| compound | symmetry | theory | atomic volume [Å³ per atom] | measured |
|---|---|---|---|---|
| K4ZnP2 | R-3m, rhombohedral | r²SCAN | 34.1 | volume = 34.53 Å³/atom (diffraction) |
| orthorhombic SrSnO3 | Pnma | rigid-ion Morse (force field) | 13.4 | volume = 13.07 Å³/atom (diffraction) |